[HSE06+D3(BJ)] C₁₆H₁₂O₂S₉ (P1̄): theoretical smallest direct gap = 1.908 eV, hole eff. mass (directional harmonic avg.) = 3.789 m_e
[HSE06 hybrid DFT] Mg₅CaSe₆ (C2/m): theoretical VBM–CBM gap = 3.0 eV
[SevenNet-l3i5 (machine-learned potential)] InAsF₆ (R3̄): atomic volume = 16 Å3/atom
[GGA-PBEsol] cubic spinel magnesium manganite (Fd3̄m): density of states N(E) averaged over approximately EF ± 0.4 eV = 0.699 states/eV per atom, spin polarization ratio near the Fermi energy = 54.31 %, highest spin moment of any atom = 3.477 Bohr magnetons
[r2SCAN meta-GGA] Zr2TaS5Te (Cm), +1% biaxial strain in the (001) plane: theoretical VBM–CBM gap = 0.0 eV
[MACE-MPA-0 (machine-learned potential)] Zn₄Ag₅Ta (P4/mmm): lowest zone-center optical phonon frequency (negative if imaginary) = 31.82 1/cm
[GGA-PBEsol] Sr₂CN₂H₂ (P3̄m1): Debye characteristic temperature from elastic data = 293.5 K
[PBEsol+DMFT] FeTa₄Hf (C2/m): largest lasting magnetic moment of any d shell in the paramagnetic regime = 0.351 Bohr magnetons, maximum short-time (τ = 0) d-shell moment = 1.818 Bohr magnetons, mass enhancement factor = 1.126
[r2SCAN meta-GGA] AgF₂H (R3̄m): heat of formation = -1.4 eV atom⁻¹
[r2SCAN meta-GGA] Mo₂Nb₂CN₃ (P3m1), pressure: 1.5 GPa: density of states N(E) averaged over approximately EF ± 0.2 eV = 0.366 states/eV per atom
[HSE06 hybrid DFT] Pb₂Ru₂LaSr (P4mm): atomic volume = 26 Å3/atom
[GGA-PBEsol] MgCu4Sn-type Ni₄LaMg: atomic volume = 14 Å3/atom
[r2SCAN meta-GGA] Pb₄Pd₄La₃ (Immm): theoretical VBM–CBM gap = 0.0 eV
[HSE06 hybrid DFT] NaCl-type magnesium selenide, pressure: 2 GPa: atomic volume = 20 Å3/atom
[PET-OMat-S (machine-learned potential)] body-centered tetragonal indium: atomic volume = 28 Å3/atom; vs lab value: volume = 26.14 Å³/atom (diffraction)
[r2SCAN+rVV10] CTe₂ (carbon ditelluride) (Ibam), initial space group: Ibam: atomic volume = 33 Å3/atom